PET-OMat-S (machine-learned potential) predicts that rhombohedral GaLiPdBa (R3m) has a bulk modulus K of 36 GPa. HISS gives trigonal Al$_{2}$In$_{4}$As$_{3}$Sb$_{3}$ (P3m1) a theoretical energy band gap of 0.49 eV. BLYP gives hexagonal SnAgTi (P6$_{3}$/mmc) a density of states N(E) averaged over approximately E$_{F}$ ± 0.2 eV of 0.885 states/eV per atom. HSE06+D3 gives monoclinic Ti$_{2}$ZrS$_{3}$H$_{3}$Br$_{3}$ (Cm) a highest phonon frequency at q = 0 for the cell used in the calculation of 1363 1/cm and a mixing energy relative to ZrSHBr and TiSHBr in the R3m structure of 14.09 meV/atom. optB86b-vdW predicts that tetragonal AlAgAu$_{2}$ (P4/mmm) has a cell volume per atom of 16.7 Å³ per atom. r2SCAN+D3(BJ) predicts that ZrTe2S6 (C2/m) has a lowest q = 0 optical phonon frequency ν$_{opt}$ (minus sign if imaginary) of -58.45 1/cm. HSE06 gives triclinic ordered Ta$_{0.5}$Nb$_{0.5}$W$_{5}$ (P$\bar{1}$) a density of states N(E) averaged over approximately E$_{F}$ ± 0.4 eV of 0.293 states/eV per atom. OFR2 predicts that VNi (P21/m) (-0.8% uniaxial strain along [010]) has a cell volume per atom of 11.5 Å³ per atom. r2SCAN+D3(BJ) predicts that monoclinic ordered AlI$_{0.5}$Br$_{0.5}$ (C2/m) (remark: doubtful) has an orientationally averaged electronic relative permittivity ε$_{r}$,∞ of 5.250 and a long-wavelength refractive index n$_{∞}$ averaged over polarisation directions of 2.291. r2SCAN+SOC gives tetragonal Cd$_{4}$ScZr$_{3}$ (I4mm) a density of states N(E) averaged over approximately E$_{F}$ ± 0.2 eV of 0.511 states/eV per atom. r²SCAN predicts that tetragonal PtAuCaGe$_{2}$ (I$\bar{4}$m2) has a cell volume per atom of 19.7 Å³ per atom. r²SCAN predicts that tetragonal YCaSe$_{2}$ (P4/mmm) has a formation energy per atom of -2.15 eV per atom. r²SCAN predicts that orthorhombic Cs$_{2}$H$_{2}$FCl$_{3}$ (Fmm2) (remark: without LO-TO splitting) has a maximum zone-center phonon frequency (no LO-TO splitting) of 2832 1/cm. HSE06 gives LiYS2 (I41/amd) a formation energy per atom of -2.04 eV per atom. When unstrained GaN (P63mc) is measured, the volume is 11.52 Å³/atom (diffraction). Tersoff (force field) predicts that wurtzite GaN (P63mc) (-1% biaxial strain in the (10-10) plane) has a cell volume per atom of 11.2 Å³ per atom. HSE06 gives cubic MoCaSrBaO$_{6}$ (F$\bar{4}$3m) a density ρ of 5.279 g cm⁻³, a mean nearest-neighbor separation of 2.146 Å, a cell length a of 8.316 Å and an average of the 6 shortest interatomic distances from the Mo site of 1.902 Å. GGA-PBEsol gives Ag2HgSnS2Se2 (Fmm2) (+2.4% biaxial strain in the (001) plane, other dimensions held) a strain energy of 10.35 meV/atom and an average in-plane stress (tensile positive) of 2.557 GPa. In experiments on Te (P3121), the C44 is 32.7 GPa (trigonal, single crystal, 298 K), the Poisson's ratio is 0.33 (hexagonal), the longitudinal speed of sound is 2610 m/s, or 2.61 km/s, the transverse speed of sound is 1.41 km/s (polycrystal, 98% dense, ultrasonic pulse-echo) and the Debye temperature is 153 K (trigonal). GGA-PBEsol gives Te (P3121) a single-crystal elastic constant C44 of 45.53 GPa, a ν$_{VRH}$ of 0.235, a v$_{L}$ (polycrystal) of 3.191 km s⁻¹, a transverse elastic wave velocity in the polycrystal of 1.878 km s⁻¹ and a Debye temperature from elastic wave velocities of 195.1 K. HSE06 gives trigonal TiW$_{2}$SiC$_{4}$ (P3m1) (+2% (0001) biaxial strain, out-of-plane dimension fixed) (remark: without LO-TO splitting) a maximum zone-center phonon frequency (no LO-TO splitting) of 703 1/cm. rVV10 gives monoclinic AlSbSe$_{3}$ (C2/m) (at the lattice parameters of AlAsSe$_{3}$) a theoretical minimum direct band gap of 0.942 eV. EAM (force field) gives monoclinic AlCu$_{2}$Mo (P2/m) a lowest q = 0 optical phonon frequency ν$_{opt}$ (minus sign if imaginary) of -53.97 1/cm. r2SCAN+rVV10 predicts that orthorhombic Sn$_{6}$SiS$_{6}$O$_{2}$ (Imm2) (remark: doubtful) has a hole effective mass (harmonic mean over directions) of 0.745 m0. PET-OMAD-S (machine-learned potential) gives monoclinic VTaMg$_{4}$As$_{6}$ (Cm) a Hill shear modulus of 9.24 GPa, a VRH Young's modulus of 26.15 GPa, a ν$_{VRH}$ of 0.415, a v$_{L}$ (polycrystal) of 3.881 km s⁻¹, a transverse elastic wave velocity in the polycrystal of 1.478 km s⁻¹ and a Debye temperature from elastic wave velocities of 169.6 K. Experiment gives HfSrO3 (Pnma) a band gap of 6.1 eV (film, spectroscopic ellipsometry). HSE06 gives tetragonal perovskite HfSrO$_{3}$ (+1.5% (110) biaxial strain, out-of-plane dimension fixed) a theoretical minimum direct band gap of 5.548 eV. DD-RSH-CAM predicts that monoclinic MoBa$_{3}$O$_{6}$ (C2/m) has a theoretical minimum direct band gap of 4.780 eV. PET-OMAD-S (machine-learned potential) gives In5GaS8 (I-4) (-2% uniaxial strain along [110]) (remark: doubtful: this method may have relaxed the cell to another structure than the given one) a lowest q = 0 optical phonon frequency ν$_{opt}$ (minus sign if imaginary) of 30.05 1/cm. mTASK predicts that AgInGa4Te4Se4 (P-42m) has a theoretical energy band gap of 1.53 eV. PET-OMat-S (machine-learned potential) gives orthorhombic ZnSrNaAs (Imm2) a cell volume per atom of 25.8 Å³ per atom. SevenNet-l3i5 (machine-learned potential) predicts that orthorhombic CuRu (Amm2) has a Hill shear modulus of 52.00 GPa, a VRH Young's modulus of 143.8 GPa, a ν$_{VRH}$ of 0.383, a v$_{L}$ (polycrystal) of 5.120 km s⁻¹, a transverse elastic wave velocity in the polycrystal of 2.229 km s⁻¹ and a Debye temperature from elastic wave velocities of 318.3 K. WC gives D022 Pt$_{3}$Ta (at the lattice parameters of VPt$_{3}$) a density of states N(E) averaged over approximately E$_{F}$ ± 0.2 eV of 0.382 states/eV per atom and a ⟨v$_{F}$⟩ of 5.482 10⁵ m/s. HSEsol gives cubic KRbCsSb (F$\bar{4}$3m) a theoretical energy band gap of 1.57 eV. PET-MAD-S 1.6 (machine-learned potential) gives tetragonal W$_{3}$GeSi$_{2}$ (P4/mmm) a cell volume per atom of 14.3 Å³ per atom.